BEEF-vdW run on RuO2 [P42/mnm] finished: V/N = 10.8 Å^3/atom [experimental value: volume 10.45 Å³/atom (diffraction)]
PBE run on AlB2-type ZrB2 [P6/mmm] finished: V/N = 10.3 Å^3/atom [experimental value: volume 10.18 Å³/atom (diffraction)]
PBEsol run on AlO(OH) [Pmn2_1] finished: V/N = 7.0 Å^3/atom [experimental value: volume 7.05 Å³/atom (diffraction)]
RPBE run on ZnMoO4 [P-1] (remark: it relaxed far from the starting structure) finished: V/N = 16.0 Å^3/atom [experimental value: volume 14.27 Å³/atom (diffraction)]